Simulation summary

KGaO2 [P63/mmc, No. 194] | LDA | bulk modulus B: 133 GPa
KMgAgTe2 [I-4m2, No. 119] | GGA-PBEsol | bulk modulus B: 24 GPa
LaYSiSe [R3m] | GGA-PBEsol | bulk modulus B: 68 GPa
Cd2MgSeTe2 [Imm2] | LDA | bulk modulus B: 47 GPa
Au2HgSnS3Te [Cm, No. 8] | PET-MAD-S 1.6 (machine-learned potential) | bulk modulus B: 25 GPa
Rh10NiPt [I4/mmm, No. 139] | SevenNet-l3i5 (machine-learned potential) | bulk modulus B: 268 GPa
Pt2AuCu [P4/mmm] | GGA-PBEsol | bulk modulus B: 227 GPa
ScAu2Ga4 [R-3m, No. 166] | GGA-PBEsol | bulk modulus B: 102 GPa
GaAl3Sb3As [Pmm2] | PET-MAD-S 1.6 (machine-learned potential) | bulk modulus B: 54 GPa
Sr6Te3S2Se [C2, No. 5] | GGA-PBEsol | bulk modulus B: 41 GPa
CrP2 [P-6m2] | WC | bulk modulus B: 147 GPa
Ta5Sn [Cmmm, No. 65] | HSE | bulk modulus B: 197 GPa
TaTi2Mo5 [I4/mmm] | GGA-PBEsol | bulk modulus B: 226 GPa
In2Al5As5Sb2 [R3m, No. 160] | GGA-PBEsol | bulk modulus B: 61 GPa
Na3Ba3P2Sb [P-62m, No. 189] | GGA-PBEsol | bulk modulus B: 34 GPa
Ag2TiCl6 [R-3] | GGA-PBEsol | bulk modulus B: 18 GPa
PbSi5C6 [Pmm2, No. 25] | r²SCAN | bulk modulus B: 201 GPa
Na2Zn2GeSn [P-6m2, No. 187] | PET-OMat-S (machine-learned potential) | bulk modulus B: 36 GPa
scheelite CaWO4 | GGA-PBEsol | bulk modulus B: 82 GPa; vs observed: bulk modulus = 78 GPa
TiCo3B [Pm-3m, No. 221] | MACE-MPA-0 (machine-learned potential) | bulk modulus B: 195 GPa
Ra2ZnWO6 [Fm-3m, No. 225] | PET-MAD-S 1.6 (machine-learned potential) | bulk modulus B: 93 GPa
V2NP [P63/mmc, No. 194] | GGA-PBEsol | bulk modulus B: 246 GPa
Zn2SnSiN4 [I-4, No. 82] | GGA-PBEsol | bulk modulus B: 176 GPa
Ba2Pt2Zn [Immm, No. 71] | GGA-PBEsol | bulk modulus B: 61 GPa
InAl2BSb4 [Amm2] | PET-MAD-S 1.6 (machine-learned potential) | bulk modulus B: 54 GPa
Ru3Al5 [P-6m2, No. 187] | HSE | bulk modulus B: 149 GPa
Cu2HgBr2ClI [P1, No. 1] | GGA-PBEsol | bulk modulus B: 20 GPa
AgBaAs [P-6m2, No. 187] | GGA-PBEsol | bulk modulus B: 53 GPa
TiWSi2O8 [Imm2, No. 44] | GGA-PBEsol (remark: doubtful) | bulk modulus B: 260 GPa
Pb6SeSTe4 [C2/m, No. 12] | GGA-PBEsol | bulk modulus B: 48 GPa
Ga2AlP2As [Cm, No. 8] | GGA-PBEsol | bulk modulus B: 80 GPa
rhombohedral GaF3 | PET-OMAD-S (machine-learned potential) | bulk modulus B: 36 GPa; vs observed: bulk modulus = 28 GPa (powder, angle-dispersive X-ray diffraction up to 10 GPa)